Calculated properties

DFT-PBEsol gives substitutional sulfur on the oxygen site (6-fold site) in antiferrodistortive TiSrO3 (sublattice concentration 1/24) a substitutional energy of 4.26 eV.

DFT-r2SCAN gives PbPtHf2 (P4/mmm) a density of states within about 0.4 eV of the Fermi energy of 0.812 states/eV per atom and a formation energy referenced to the Pm-3m phases of Hf3Pb and Pt3Pb of -323.3 meV per atom.

DFT-PBEsol predicts that substitutional aluminum on the silicon site in anticotunnite Mg2Si (sublattice concentration 1/16) has a substitutional energy of 0.90 eV.

DFT-HSE06 gives Sc5Ga2Si (Fmmm) a density of states within about 0.4 eV of the Fermi energy of 0.692 states/eV per atom.

revTPSS gives AgTi7C8 (P4/mmm) (widely separated impurity pair) a density of states within about 0.4 eV of the Fermi energy of 0.235 states/eV per atom.

DFT-PBEsol gives substitutional europium on the yttrium site (site 2 of 4) in Y4Ba3O9 (R3) (sublattice concentration 1/8) a computed largest gap near E_F of 2.691 eV and a computed E_gap (HOMO-LUMO) of 0.000 eV. When undoped Y4Ba3O9 (R3) is measured, the band gap is 5.59 eV (powder, diffuse reflectance).

HISS gives the (110) surface of Al2IrRu3Ta2 (P4mm) (film thickness 10.8 Å) a density of states within about 0.2 eV of the Fermi energy of 0.256 states/eV per atom.

DFT-r2SCAN gives Pt12Rh2Ir (I4/m) an average volume per atom of 15.1 Å³/atom.

DFT-HSE06 predicts that a neutral ruthenium-on-iridium antisite in ordered W0.5Mo0.5Ru2Ir (Amm2) (32-site supercell, all Δμ = 0 relative to the elemental phases) (remark: doubtful: it includes the strain energy of another functional's geometry) has a formation energy of 0.70 eV.

DFT-PBEsol gives Nb2WReSe8 (Pmm2) a density of states within about 0.4 eV of the Fermi energy of 0.526 states/eV per atom, a near-E_F spin polarization of 1.11 % and a largest local magnetic moment (spin contribution) of 0.111 μ_B.

r²SCAN+D3(BJ)-ATM gives substitutional lithium on the sodium site in Na2CsAs (Pmmn) (sublattice concentration 1/16) a substitutional energy of -0.20 eV.

r²SCAN+D3(BJ) gives PtV2S6 (C2/m) an average interlayer distance d of 5.731 angstrom.

DFT-PBEsol predicts that substitutional cadmium on the antimony site in a sheet of ScSbSe3 (sublattice concentration 1/4) has a substitutional energy of 0.19 eV.

PET-OMat-S (machine-learned potential) predicts that substitutional zinc on the arsenic site in Ni5As (C2/m) (sublattice concentration 1/6) has a substitutional energy of 0.43 eV.

DFT-HSE06 predicts that GaBiO3 (R-3) (remark: doubtful: it relaxed to a cell whose proportions differ from the given one's by over 8%) has an E_form of -1.49 eV/atom.

HSE12 predicts that the (11-20) surface of ordered Sn0.2Ge0.8Se0.4Te0.6 (R3m) (film thickness 4.1 Å) has a computed band gap of 1.41 eV.

EV93 predicts that Cu2NiSc3 (Cmmm) has a density of states within about 0.4 eV of the Fermi energy of 0.733 states/eV per atom.

DFT-HSE06 gives the (100) surface of Sc2Y2CSb2 (I4/mmm) (film thickness 11.1 Å) a computed band gap of 0.00 eV.

SevenNet-l3i5 (machine-learned potential) predicts that YbNi2Si2 (I4/mmm) has an average volume per atom of 15.1 Å³/atom.

DFT-r2SCAN gives substitutional chlorine on the bromine site in BeCsBr3 (R3m) (sublattice concentration 1/27) a unit-cell edge length a of 7.536 angstrom, a cell parameter along the c axis of 10.74 angstrom, an average distance from the impurity site to its closest neighbour of 1.912 angstrom and an atomic volume change ΔΩ/Ω_0 of -0.623 %.

DFT (LDA) predicts that InRuSc (P-62m) (remark: doubtful: it includes the strain energy of another functional's geometry) has an E_form of -0.34 eV/atom.

optB88-vdW predicts that GaZn2AuSr (I4mm) has a density of states within about 0.4 eV of the Fermi energy of 0.462 states/eV per atom.

N12 predicts that alpha-FeSO4 has a largest local magnetic moment (spin contribution) of 3.559 μ_B. When FeSO4 (Cmcm) is measured, the ordered moment is 4.1 μB (CrVO4 type, for Fe).

DFT-r2SCAN gives Sn2PbCdS4 (P4/mmm) a density of states within about 0.4 eV of the Fermi energy of 0.116 states/eV per atom.

MACE-MPA-0 (machine-learned potential) gives Cu2Pd5NiPt4 (I4/mmm) an isotropic aggregate V_S of 2.133 km/s and a Debye temperature from elastic wave velocities of 292.1 K.

vdW-DF gives BaSr2Al2SnO9 (P-3m1) (remark: doubtful: it includes the strain energy of another functional's geometry) a formation energy referenced to the P-3m1 phases of Sr3Al2SnO9 and Ba3Al2SnO9 of 8.985 meV per atom.

DFT-HSE06 predicts that substitutional copper on the magnesium site (site 2 of 2) in Cd4Mg2SeTe5 (Pmm2) (sublattice concentration 1/4) (remark: doubtful: it includes the strain energy of another functional's geometry) has a substitutional energy of 2.60 eV.

DFT-HSE06 predicts that the (101) surface of Pb2Lu (I4/mmm) (film thickness 7.3 Å) (remark: doubtful: it includes the strain energy of another functional's geometry) has a surface formation energy of 0.65 J/m^2.

PET-OMAD-S (machine-learned potential) predicts that Ga3Y2LaN6 (C2) has a Voigt–Reuss–Hill shear modulus of 48.96 GPa, a modulus of elasticity (Hill average) of 131.4 GPa, a frequency of the highest optical mode at Γ in the computed cell of 721.2 cm-1, a formation energy referenced to the P3121 phases of LaGaN2 and YGaN2 of -7.507 meV per atom, an isotropic Poisson ratio (VRH) of 0.342 and a polycrystalline longitudinal sound velocity of 5.835 km/s.

DFT (LDA) predicts that the (010) surface of Sr3NaSb2H (Immm) (film thickness 12.2 Å) has a VBM depth below vacuum of 2.14 eV.

DFT-HSE06 predicts that As substituting for Te (next to 4 Hg) in Cd2Hg2ZnTe5 (I-4m2) (4% As) has a computed largest gap near E_F of 0.740 eV and a computed E_gap (HOMO-LUMO) of 0.000 eV.

BLYP predicts that the (001) surface of lacunar spinel V4GeSe8 (film thickness 5.0 Å) has a density of states within about 0.2 eV of the Fermi energy of 0.417 states/eV per atom, a near-E_F spin polarization of 44.77 % and a largest local magnetic moment (spin contribution) of 1.053 μ_B.